Crystal & Space group & System & measured & Functional & Remark & Result \\
\hline
covellite cupric sulfide & No. 194 & - & - & LDA & - & calculated band gap 0.00 eV \\
Tl$_{2}$CeP$_{2}$S$_{7}$ & No. 14 & - & - & r²SCAN+D4 & - & lattice constant a 9.382 Å; lattice constant b 6.748 Å; lattice constant c 20.515 Å; cell angle β 108.47 degrees \\
NaCl-type terbium mononitride & - & - & - & r²SCAN0 & 4f levels left out & calculated least direct gap 2.05 eV \\
uranium tetraboride & No. 127 & - & - & PBE & - & net magnetic moment 0.00 μB/atom \\
Ta$_{2}$AlC MAX phase & - & - & - & AM05 & without LO-TO splitting & highest zone-center phonon frequency 687 cm-1 \\
CdI2-type zirconium diselenide & - & - & a = 3.79, c = 6.18 Å (CdI2 type) & r²SCAN+D4 & - & lattice constant a 3.796 Å; lattice constant c 6.265 Å \\
ferrous metasilicate & No. 61 & - & - & B3LYP & - & calculated least direct gap 3.66 eV \\
C15 LuRh$_{2}$ & - & - & a = 7.355 Å (diffraction) & r²SCANh & - & lattice constant a 7.398 Å \\
BaFe2Se3 & Pnma & - & Debye temperature 205 K (orthorhombic, double chains of edge-sharing FeSe4 tetrahedra, single crystal, calorimetric, heat capacity) & r2SCAN & - & longitudinal speed of sound 3.34 km/s; transverse speed of sound 1.82 km/s; Debye temperature 204 K \\
mullite-type Bi$_{2}$Ga$_{4}$O$_{9}$ & - & - & a = 7.733, b = 8.173, c = 5.823 Å (293 K, diffraction, on the paper's own axes) & r²SCAN+D3 & - & lattice constant a 7.921 Å; lattice constant b 8.280 Å; lattice constant c 5.888 Å \\
Fe$_{2}$MnSi & No. 225 & - & - & rVV10 & - & formation energy -0.30 eV/atom \\
V$_{5}$Ge$_{3}$ & No. 140 & - & - & RPBE & - & net magnetic moment 0.00 μB/atom \\
full-Heusler Co$_{2}$FeGa & - & - & a = 5.741 Å (polycrystal, 295 K, powder X-ray diffraction) & revPBE+D3 & - & lattice constant a 5.648 Å \\
Bi2Mo2O9 & P21/c & - & optical gap 2.7 eV (direct transition assumed, diffuse reflectance Tauc plot) & vdW-DF3-opt2 & - & calculated band gap 2.61 eV \\
hcp hafnium & - & - & volume 22.35 Å³/atom (diffraction) & PBE+D3 & - & volume 21.8 Å³/atom \\
LiYbW$_{2}$O$_{8}$ & No. 13 & - & - & PBE+U & - & net magnetic moment 0.08 μB/atom \\
mercury dichloride & No. 62 & geometry optimized at the r²SCAN+rVV10 level & optical gap 4.45 eV (300 K, optical absorption edge) & QSGW & - & calculated least direct gap 6.08 eV \\
Pb$_{3}$BiV$_{3}$O$_{12}$ & No. 9 & - & - & optB86b-vdW & - & lattice constant a 10.778 Å; lattice constant b 15.235 Å; lattice constant c 9.329 Å; cell angle β 125.29 degrees \\
lithium hydride & No. 225 & structure relaxed at the r²SCAN level & - & QSGW & - & calculated band gap 6.39 eV \\
α-iron sesquioxide & - & - & saturation moment per atom 0.002 μB (α (hematite), in a saturating field, along perpendicular to [111], weak ferromagnetic moment of canted antiferromagnet) & RPBE & in its own antiferromagnetic order & net magnetic moment 0.00 μB/atom \\
Mn5Si3O12 & Ia-3d & - & volume 10.40 Å³/atom (diffraction) & HSE06 & - & volume 10.3 Å³/atom \\
rock-salt potassium chloride & - & - & band gap 8.5 eV (NaCl structure, approximate value) & HSE06 & - & calculated least direct gap 6.41 eV \\
triclinic thallium antimony sulfide & - & - & volume 26.66 Å³/atom (diffraction) & r²SCAN+D3 & - & volume 26.9 Å³/atom \\
Rb3Nb2AsSe11 & Cc & on the r2SCAN+rVV10 structure & - & r²SCAN0 & - & calculated least direct gap 2.85 eV \\
iridium(IV) sulfide & No. 62 & - & formation enthalpy -138 kJ/mol & r²SCAN+rVV10, corrected for spin-orbit coupling & - & formation energy -0.53 eV/atom \\
A15 Cr$_{3}$Ir & - & - & - & revPBE & - & spin moment of Cr 1.23 μB \\
WOCl4 & I4 & - & volume 23.94 Å³/atom (diffraction) & BEEF-vdW & - & volume 27.2 Å³/atom \\
uvarovite (Ca$_{3}$Cr$_{2}$Si$_{3}$O$_{12}$) & - & - & - & r2SCAN & in its own antiferromagnetic order & net magnetic moment 0.00 μB/atom \\
orthorhombic bismuth niobate & - & - & volume 13.83 Å³/atom (diffraction) & HSE06+D3 & - & volume 13.5 Å³/atom \\
CsGdHgSe$_{3}$ & No. 63 & - & - & BEEF-vdW & in its own antiferromagnetic order & net magnetic moment 0.00 μB/atom \\
rock-salt sodium fluoride & - & - & highest zone-centre phonon 250.5 cm⁻¹ & HSEsol & without LO-TO splitting & highest zone-center phonon frequency 251 cm-1 \\
rhombohedral bismuth & - & - & C33 38.2 GPa (single crystal, 295 K), C44 11.3 GPa (single crystal, 293 K, ultrasonic), C66 19.4 GPa (single crystal, 301 K) & r2SCAN & - & elastic constant C33 25.3 GPa; elastic constant C44 11.7 GPa; elastic constant C66 24.1 GPa \\